How well do first-principles methods describe vacancy-ordered double perovskite K2PtBr6?

C12
- lab: 12 GPa (Brillouin scattering / ultrasonics)
- calculated, r2SCAN+rVV10: 15.6 GPa

Density
- lab: 4.66 g/cm³ (297 K)
- lab: 4.57 g/cm³ (J1_1 type, X-ray density)
- lab: 4.54 g/cm³
- calculated, r2SCAN+D3: 4.65 g/cm³
- calculated, r2SCAN: 4.484 g/cm³
- calculated, rev-vdW-DF2: 4.62 g/cm³
- calculated, r2SCAN+rVV10: 4.67 g/cm³

Bulk modulus
- lab: 15.2 GPa
- calculated, r2SCAN: 15.7 GPa
- calculated, r2SCAN+rVV10: 20 GPa

C11
- lab: 21.6 GPa (Brillouin scattering / ultrasonics)
- calculated, r2SCAN+rVV10: 28.7 GPa

Lattice constant a
- lab: 10.35 Å (K2PtCl6 type)
- calculated, r2SCAN: 10.37 Å

Volume
- lab: 30.80 Å³/atom (diffraction)
- calculated, PET-MAD-S 1.6 (machine-learned potential): 31.06 Å³/atom
- calculated, SevenNet-0+D3(BJ) (machine-learned potential): 29.21 Å³/atom
- calculated, LDA: 27.45 Å³/atom
- calculated, PBE: 32.76 Å³/atom
- calculated, PBEsol: 29.89 Å³/atom
- calculated, r2SCAN+rVV10: 29.69 Å³/atom
- calculated, r2SCAN: 30.97 Å³/atom
- calculated, rev-vdW-DF2: 30.08 Å³/atom
- calculated, PET-OMat-S (machine-learned potential): 32.75 Å³/atom
- calculated, r2SCAN+D3: 29.88 Å³/atom

C44
- lab: 8.5 GPa (Brillouin scattering / ultrasonics)
- calculated, r2SCAN+rVV10: 12.6 GPa

Formation energy
- lab: -1040 kJ/mol, or -1.198 eV/atom (formation enthalpy, single crystal, 298 K)
- lab: -1021.3 kJ/mol, or -1.1761 eV/atom (formation enthalpy, 298 K)
- lab: -1033.4 kJ/mol, or -1.1901 eV/atom (formation enthalpy, single crystal, 298 K)
- calculated, PBE: -1.102 eV/atom
- calculated, PET-MAD-S 1.6 (machine-learned potential): -1.294 eV/atom
- calculated, rev-vdW-DF2: -1.015 eV/atom
- calculated, r2SCAN+D3: -1.153 eV/atom
- calculated, r2SCAN+rVV10: -1.144 eV/atom
- calculated, LDA: -1.301 eV/atom
- calculated, r2SCAN: -1.158 eV/atom